First-principles data

compound & space group & case & method & remark & result & experiment \\
\hline
tetragonal Ag₃In intermetallic & I4/mmm & -1.6% uniaxial strain along [001] & BLYP & - & DOS near EF (about ±0.2 eV) 0.314 states/eV per atom; mean carrier speed at the Fermi energy 12.08 10⁵ m/s; strain energy per atom 0.486 meV/atom; uniaxial stress σ (positive in tension) -0.360 GPa & - \\
orthorhombic Sc₄Sb₃Se & Cmmm & - & r2SCAN meta-GGA & - & DOS near EF (about ±0.2 eV) 0.297 states/eV per atom & - \\
orthorhombic Sc₃SiS₂ & Immm & - & mBEEF & - & DOS near EF (about ±0.2 eV) 0.289 states/eV per atom & - \\
orthorhombic Pt₅ZnAl₂ intermetallic & Cmmm & - & AM05 & - & DOS near EF (about ±0.2 eV) 0.165 states/eV per atom & - \\
1T-VS2 & P-3m1 & - & vdW-DF-cx & - & DOS near EF (about ±0.2 eV) 0.737 states/eV per atom; mean carrier speed at the Fermi energy 3.088 10⁵ m/s & - \\
WMo5N3 & P3m1 & +3% biaxial strain in the (0001) plane & r2SCAN meta-GGA & - & DOS near EF (about ±0.2 eV) 0.617 states/eV per atom; strain energy per atom 34.89 meV/atom; mean in-plane stress σ∥ (positive = tensile) 13.71 GPa & - \\
Heusler TiNi2Ga & Fm-3m & - & GGA-PBEsol & - & DOS near EF (about ±0.2 eV) 0.831 states/eV per atom; mean carrier speed at the Fermi energy 2.852 10⁵ m/s; G_VRH 58.49 GPa; Hill Young's modulus EH 158.8 GPa; single-crystal elastic constant C11 218.3 GPa; single-crystal elastic constant C12 168.9 GPa & - \\
cubic cobalt iron silicide Co₂FeSi & Fm-3m & -1.5% uniaxial strain along [111] & r2SCAN meta-GGA & - & DOS near EF (about ±0.2 eV) 0.153 states/eV per atom; mean carrier speed at the Fermi energy 10.03 10⁵ m/s; spin polarisation near the Fermi level 75.67 %; largest local magnetic moment (spin contribution) 3.172 Bohr magnetons & unstrained Co2FeSi (L2_1 full Heusler, Fm-3m): ordered moment 2.6 μB (for Fe, 300 K, XMCD at L2) \\
B19 MoRh & Pmma & +1.2% uniaxial strain along [100] & v2-sregTM & - & DOS near EF (about ±0.2 eV) 0.798 states/eV per atom; mean carrier speed at the Fermi energy 5.115 10⁵ m/s & - \\
cubic WIr₇ intermetallic & Fm-3m & - & GGA-PBEsol & - & DOS near EF (about ±0.2 eV) 0.638 states/eV per atom & - \\
LaScSb & I4/mmm & - & HSE06 hybrid DFT & - & DOS near EF (about ±0.2 eV) 0.930 states/eV per atom & - \\
orthorhombic Ni₂Cu₇ intermetallic & Immm & - & GGA-PBEsol & - & DOS near EF (about ±0.2 eV) 0.668 states/eV per atom & - \\
rock-salt VN & Fm-3m & at 12 GPa & GGA-PBEsol & - & DOS near EF (about ±0.2 eV) 0.753 states/eV per atom; mean carrier speed at the Fermi energy 4.787 10⁵ m/s & - \\
Ir2Rh3Ag & P3m1 & -1.5% uniaxial strain along [0001] & SCAN+rVV10 & - & DOS near EF (about ±0.2 eV) 1.059 states/eV per atom; strain energy per atom 3.104 meV/atom; uniaxial stress σ (positive in tension) -5.009 GPa & - \\
trigonal Ti₂ZrSe₅Te & P3m1 & - & r2SCAN meta-GGA & - & DOS near EF (about ±0.2 eV) 0.215 states/eV per atom & - \\
tetragonal HfTiCu intermetallic & P4/nmm & +0.75% biaxial strain in the (110) plane & GGA-PBEsol & - & DOS near EF (about ±0.2 eV) 0.613 states/eV per atom; strain energy per atom 1.042 meV/atom; mean in-plane stress σ∥ (positive = tensile) 1.428 GPa & - \\
β-Sn & I4₁/amd & -1.2% uniaxial strain along [001] & WC & - & DOS near EF (about ±0.2 eV) 0.470 states/eV per atom; mean carrier speed at the Fermi energy 13.01 10⁵ m/s & - \\
tetragonal Ti₂Fe intermetallic & I4/mmm & +0.5% biaxial strain in the (110) plane & optB88-vdW & - & DOS near EF (about ±0.2 eV) 1.170 states/eV per atom; mean carrier speed at the Fermi energy 2.486 10⁵ m/s & - \\
tetragonal titanium telluride Ti₅Te₄ & I4/m & +0.8% biaxial strain in the (100) plane & GGA-PBEsol & - & DOS near EF (about ±0.2 eV) 0.744 states/eV per atom; strain energy per atom 0.766 meV/atom; mean in-plane stress σ∥ (positive = tensile) 0.882 GPa & - \\
monoclinic PdAuCu₃ intermetallic & C2/c & +4.5% shear strain between [010] and [100] & SG4 & - & DOS near EF (about ±0.2 eV) 0.316 states/eV per atom & - \\
TaP2 & P6/mmm & - & DFT-LDA & - & DOS near EF (about ±0.2 eV) 0.623 states/eV per atom; mean carrier speed at the Fermi energy 7.058 10⁵ m/s & - \\
hexagonal IrNi₅ intermetallic & P-62m & +1.5% biaxial strain in the (0001) plane & r2SCAN meta-GGA & - & DOS near EF (about ±0.2 eV) 1.273 states/eV per atom; spin polarisation near the Fermi level -75.89 %; largest local magnetic moment (spin contribution) 0.895 Bohr magnetons; orbital moment m_orb of the most strongly magnetic element 0.127 Bohr magnetons; strain energy per atom 7.237 meV/atom; mean in-plane stress σ∥ (positive = tensile) 6.053 GPa & - \\
trigonal PtAg₂CuIn₂ intermetallic & P3m1 & - & SOGGA & - & DOS near EF (about ±0.2 eV) 0.251 states/eV per atom & - \\
W2MoO6 & P-31m & - & revTPSS & doubtful: the average over energy may be far from the value at the Fermi level itself, and can even change the other way & DOS near EF (about ±0.2 eV) 0.438 states/eV per atom & - \\